Computed values

Crystal & Symmetry & Theory & Volume [Å³ per atom] & measured \\
\hline
La₂ScAlO₆ & R3̄ & MACE-MPA-0+D3(BJ) (machine-learned potential) & 12 & - \\
GaAl₂PAs₂ & Cm & DFT (PBEsol) & 22 & - \\
B20 RuGe & P213 & PET-OMAD-S (machine-learned potential) & 14 & - \\
Hf4Ni4Si3Ge & P-43m & MACE-MPA-0 (machine-learned potential) & 16 & - \\
GeSi3O8 & Immm & MACE-MPA-0 (machine-learned potential) & 8 & - \\
distorted 1T-niobium ditelluride & - & PET-OMAD-S (machine-learned potential) & 25 & volume = 26.20 Å³/atom (diffraction) \\
ordered PbTe₀.₅S₀.₅ & P4/mmm & DFT (PBEsol) & 30 & - \\
Te (tellurium) & Pm3̄m & PET-OMAD-S (machine-learned potential) & 31 & Te (P3121): volume = 33.94 Å³/atom (diffraction) \\
BaFeNiAl₉ & P6̄m2 & PET-OMat-S (machine-learned potential) & 18 & - \\
SiS2 & Pa-3 & DFT (PBEsol) & 15 & SiS2 (I-42d): volume = 21.34 Å³/atom (diffraction) \\
Ca₆Ag₆SbAsP₄ & P6̄ & DFT-LDA & 19 & - \\
CdCu2SiSe4 & Pmn21 & DFT (PBE) & 23 & - \\
Si₂P₂S & Cmc2₁ & DFT (PBEsol) & 20 & - \\
VFeBi & F-43m & DFT (r2SCAN) & 17 & - \\
Nb₄W₈TaMo & Amm2 & DFT (PBE) & 17 & - \\
ordered In₀.₅Al₀.₅As₀.₁₂₅P₀.₃₇₅Sb₀.₅ & R3m & SevenNet-l3i5+D3(BJ) (machine-learned potential) & 28 & - \\
B2SbP & P-4m2 & PET-OMAD-S+D3(BJ) (machine-learned potential) & 14 & - \\
hexagonal zinc sulfide & - & DFT (PBEsol) & 19 & volume = 19.81 Å³/atom (diffraction) \\
Ta3Nb4VN8 & Cm & DFT (PBEsol) & 10 & - \\
Rb₄HCl₃ & P4/mmm & DFT (PBEsol) & 34 & - \\
YScAl₂O₆ & R32 & MACE-MPA-0 (machine-learned potential) & 10 & - \\
Ba₂ScGaO₄F₂ & I4/mmm & r2SCAN+rVV10 & 14 & - \\
LiAgO & I4/mmm & SevenNet-0 (machine-learned potential) & 14 & - \\
CaMg₂Sb₂ & P3̄m1 & DFT (r2SCAN) & 28 & volume = 28.51 Å³/atom (diffraction) \\